Computed values

ordered CuIn0.5Al0.5SeS in P1
functional: DFT (r2SCAN)
bulk modulus: 73 GPa

PbBi7V8O32 in P1
functional: hybrid DFT (HSE06)
calculated band gap with spin-orbit coupling: 1.99 eV

Ti20Ga7Sn8 in Pmma
functional: DFT (r2SCAN)
remark: the magnetic order is undecided
largest atomic moment: 0.63 μB
magnetisation: 0.00 T
size of the spin polarisation at Fermi level: 0.00 %
lead of parallel spins over the best other order: -5 meV per magnetic atom

Mg2PN3 in Cmc2_1
functional: hybrid DFT (HSE06)
calculated band gap: 5.11 eV
experimental value: band gap = 5.0 eV (powder, diffuse reflectance)

Mn3FeGe2 in Ibam, (010) surface
functional: DFT (r2SCAN)
surface energy: 0.98 J/m2

Ti4Ag4C3 in R-3m
functional: DFT (r2SCAN)
shear modulus: 72 GPa
Young's modulus: 184 GPa

dimolybdenum phosphide in P2_1/m, (100) slab
functional: DFT (r2SCAN)
work function: 4.59 eV

orthorhombic CuGeO3 in Pmma
functional: hybrid DFT (HSE06)
calculated least direct gap: 3.95 eV
experimental value: CuGeO3 (dehydrated dioptase type, R-3): band gap = 3.47 eV (powder, 300 K, UV-VIS reflectance)

ordered Sb2Te0.5Se2.5 in C2/m
functional: r2SCAN+rVV10
magnetic moment: 0.00 μB/atom

AgSc(CO3)2 in R-3
functional: r2SCAN+rVV10
density: 4.03 g/cm³
energy above competing phases: -63 meV/atom
cohesive energy: 5.92 eV/atom

FeSi-type OsSi in P213
functional: hybrid DFT (HSE06)
calculated least direct gap: 1.19 eV
calculated band gap with spin-orbit coupling: 0.77 eV
experimental value: band gap = 0.34 eV (direct)

NiTc2O8 in P2_13
functional: r2SCAN+U
shear modulus: 21 GPa
Young's modulus: 56 GPa

CsBeSiH5 in C2/m
functional: r2SCANh
magnetic moment: 0.00 μB/atom

CuNbO3 in C2/m
functional: hybrid DFT (HSE06)
calculated band gap: 2.25 eV
experimental value: band gap = 2.0 eV (monoclinic)

half-Heusler LiZnAs in F-43m
functional: r2SCAN+rVV10
bulk modulus: 63 GPa

Co2OsGe2As4 in P21/c, (30-2) surface, no spin
functional: DFT (r2SCAN)
work function: 4.83 eV

Pt3Rh4Se13 in P-3
functional: r2SCAN+rVV10
shear modulus: 36 GPa
Young's modulus: 91 GPa

RhPtGa in Pnma, (013) surface
functional: DFT (r2SCAN)
adsorption energy of whole CH4 in r2SCAN: -0.13 eV

MgV3O7 in Pnma
functional: r2SCAN+U
shear modulus: 40 GPa
Young's modulus: 104 GPa

CdGa2Se4 in R3
functional: r2SCAN+rVV10
formation energy: -0.71 eV/atom

AlGeAsO6 in P321
functional: r2SCAN+rVV10
magnetic moment: 0.00 μB/atom

ordered In0.5Al0.5F2 in P4/mbm
functional: r2SCAN+rVV10
volume: 13.4 Å³/atom

Ta2W2As in I4/mmm
functional: DFT (r2SCAN)
shear modulus: 75 GPa
Young's modulus: 203 GPa

chalcopyrite BeSnAs2, (114) slab
functional: DFT (r2SCAN)
remark: may be polar
surface energy: 0.92 J/m2